Simulation summary

compound; space group; system; theory; remark; result; expt.
V₃Se₄; #12; -; r2SCAN; "not the ground state; doubtful: it relaxed to a cell whose proportions differ from the given one's by over 8%"; volume per atom 20 Å3/atom; volume 18.24 Å³/atom (diffraction)
LaNi₃Si₂(101̄0) slab; #194; 3.4 Å thick film; r2SCAN; -; vacuum work function 4.2 eV; -